Simulation summary

Within MACE-MPA-0+D3(BJ) (machine-learned potential), a two-dimensional (2D) nanosheet of MoSeTe in P6_3mc, hexagonal (1 layer) is found to have a cleavage energy E_cl of 0.57 J/m^2. the BeZnO2 (110) surface in I-42d, tetragonal (7.6 Å film) was studied in DFT (LDA), where its E_vac − E_CBM equals 3.99 eV. Within DFT (LDA), the Na2Te (110) surface in Fm-3m, cubic (15.5 Å film) (remark: doubtful: it includes the strain energy of another functional's geometry) is found to have a surface energy per unit area of 0.32 J/m^2. GaB3Sb3P in R3m, rhombohedral was studied in DFT-HSE06 (remark: doubtful: it includes the strain energy of another functional's geometry), where its ΔH_mix relative to GaB3P4 (P-43m) and GaB3Sb4 (P-43m) equals 76.31 meV atom⁻¹. The neutral Si_Zr defect in reidite (ZrSiO4) (24-atom cell) was studied in LAK, where its calculated largest energy gap near the Fermi level equals 4.063 eV and its calculated energy separation between the highest filled and lowest empty states equals 4.063 eV. As measured, undoped ZrSiO4 (amorphous) has a band gap of 6.0 eV. The Si_Ga defect (site 2 of 2) in In2Ga2AlSb5 in C2, monoclinic (1 in 6) was studied in DFT-PBEsol, where its substitution energy E_sub equals 1.26 eV. Within DFT-PBE, the neutral Mg_Zn defect in MgZn3O4 in P-43m, cubic (32-atom cell) is found to have an average displacement of first-nearest-neighbor atoms away from the defect site of -0.021 Å and a displacement d_max of the most displaced host atom of 0.024 Å. A two-dimensional (2D) nanosheet of TiSeTe was studied in DFT-r2SCAN, where its average two-dimensional elastic modulus E_2D equals 65.14 N/m. Within DFT-r2SCAN, a two-dimensional (2D) nanosheet of rhombohedral BN (3 layers) (remark: doubtful) is found to have an ionization potential (IP) of 6.11 eV. Within PET-OMAD-S (machine-learned potential), the (001) surface plane of anhydrite (CaSO4) (7.0 Å film) is found to have a surface energy per unit area of 0.34 J/m^2. Within PBE+D3(BJ), the Cl_Se defect (site 7 of 7) in Mo4SSe7 in P3m1, trigonal (1 in 21) is found to have a calculated largest energy gap near the Fermi level of 0.588 eV and a calculated energy separation between the highest filled and lowest empty states of 0.000 eV. InS in Pnnm, orthorhombic was studied in DFT-HSE06, where its calculated direct band gap equals 2.511 eV. As measured, it has a smallest direct gap of 2.58 eV (orthorhombic, single crystal, 10 K, optical absorption).